Task: estimate the PBEsol result for cubic Pb$_2$AlNbO$_6$ (Fm$\bar{3}$m) (under uniaxial strain of +2.4% in the [110] direction).
Answer: cell volume per atom 12 Å3/atom

Q: What does PBEsol give for Mn2CoGe (P4/mmm)?
A: The cell volume per atom is 12 Å3/atom.

Q: What does SevenNet-l3i5 (machine-learned potential) give for hexagonal close-packed Ni?
A: The cell volume per atom is 11 Å3/atom.
Experiment gives Ni (Fm-3m) a volume of 10.94 Å³/atom (293 K, diffraction).

Q: What does PBEsol give for monoclinic Mg$_2$CdZnO$_4$ (Pm) (under uniaxial strain of +1.6% in the [100] direction)?
A: The cell volume per atom is 13 Å3/atom.

Task: estimate the SCAN result for tetragonal BeAu$_2$F$_4$ (I$\bar{4}$2m).
Answer: cell volume per atom 14 Å3/atom

Q: What does MACE-MPA-0 (machine-learned potential) give for SrCaO2 (P-3m1)?
A: The cell volume per atom is 16 Å3/atom.

Task: estimate the MACE-MPA-0 (machine-learned potential) result for tetragonal W$_5$Mn$_3$ (I4/mmm).
Answer: cell volume per atom 14 Å3/atom

Task: estimate the SG4 result for Ge4SeTe3 (Cm) (-2.4% biaxial strain in the (001) plane).
Answer: cell volume per atom 24 Å3/atom

Q: What does PET-OMat-S (machine-learned potential) give for Mo3Ir2NiSi3 (P3m1)?
A: The cell volume per atom is 16 Å3/atom.

Q: What does PET-OMat-S (machine-learned potential) give for monoclinic ZrW$_2$NbC$_4$ (C2/m) ((001)-plane biaxial strain: +2.4%)?
A: The cell volume per atom is 12 Å3/atom.

Q: What does SevenNet-0 (machine-learned potential) give for triclinic BaAu$_2$SnSeS$_3$ (P1)?
A: The cell volume per atom is 28 Å3/atom.

Task: estimate the PBEsol result for orthorhombic Pt$_3$Co$_2$ (Cmmm).
Answer: cell volume per atom 13 Å3/atom

Q: What does r²SCAN give for hexagonal ScTiN (P$\bar{6}$m2) (at 10 gigapascals)?
A: The cell volume per atom is 13 Å3/atom.

Task: estimate the PBEsol result for LiCd2InSe4 (I-42m).
Answer: cell volume per atom 27 Å3/atom

Q: What does CHGNet 0.3.0 (machine-learned potential) give for hexagonal ZnPbTi$_4$N$_2$ (P$\bar{6}$m2)?
A: The cell volume per atom is 14 Å3/atom.

Task: estimate the GFN1-xTB (tight binding) result for Nb8Os (I4/mmm).
Answer: cell volume per atom 18 Å3/atom